Calculated properties

## Ag2SnCl4 (space group Fmm2)
r2SCAN+rVV10 results
mass per unit volume: 4.74 g cm⁻³
E_compound − E_competing phases: 44 meV per atom
crystal binding energy relative to isolated atoms: 3.01 eV atom⁻¹

## (100)-oriented Ga2AlP3 surface (space group Cmc21)
r2SCAN meta-GGA results
surface energy per unit area: 0.78 J/m^2

## β-gallium oxide
HSE06 hybrid DFT results
calculated smallest direct gap: 4.20 eV
measured: smallest direct gap 4.9 eV (β, ARPES)

## Hf2Au (space group P63/mmc)
r2SCAN meta-GGA results
magnetization M: 0.00 μB/atom

## (12-31)-oriented Cu19As2 surface (space group P-3)
r2SCAN meta-GGA results
surface energy per unit area: 1.27 J/m^2

## (0001)-oriented Zn3Ga24N27H2 surface (space group R3m)
r2SCAN meta-GGA results
surface energy per unit area: 2.19 J/m^2

## KTa14Si14N35 (space group P-6)
r2SCAN+rVV10 results
volume per atom: 12.1 Å³ per atom

## inverse spinel nickel gallate (space group P4122)
HSE06 hybrid DFT results
calculated E_g: 3.34 eV
measured: NiGa2O4 (alloy, Fd-3m): band gap 3.8 eV (film, spectroscopic ellipsometry)

## ordered Mg0.6Zn0.4O (space group I4/mmm)
HSE06 hybrid DFT results
smallest HSE06 direct gap between the first and second conduction bands near the band edge (up to 5 eV): 2.23 eV

## ScPSe (space group Pnma)
DFT (PBEsol) results
mass per unit volume: 4.89 g cm⁻³
E_compound − E_competing phases: -40 meV per atom
electronic density of states at the Fermi level N(E_F): 0.10 per eV per atom

## CaSb2O4 (space group C2/m)
r2SCAN meta-GGA results
magnetization M: 0.00 μB/atom

## CsLiZn12Al2 (space group Amm2)
r2SCAN+rVV10 results
volume per atom: 17.8 Å³ per atom

## RhAsSe (space group P213)
DD-r2SCANH with spin-orbit coupling results
calculated E_g: 1.30 eV

## Nb2WSi2 (space group P4/mbm)
r2SCAN meta-GGA results
modulus of rigidity: 134 GPa
Young's modulus (Y): 336 GPa

## Ta(SeO3)F3 (space group R-3)
vdW-DF-cx results
volume per atom: 15.6 Å³ per atom

## Ag2Al2Se3S (space group C2)
r2SCANh results
calculated smallest direct gap: 2.60 eV
calculated E_g (with SOC): 2.57 eV
mass per unit volume: 4.73 g cm⁻³
E_compound − E_competing phases: 3 meV per atom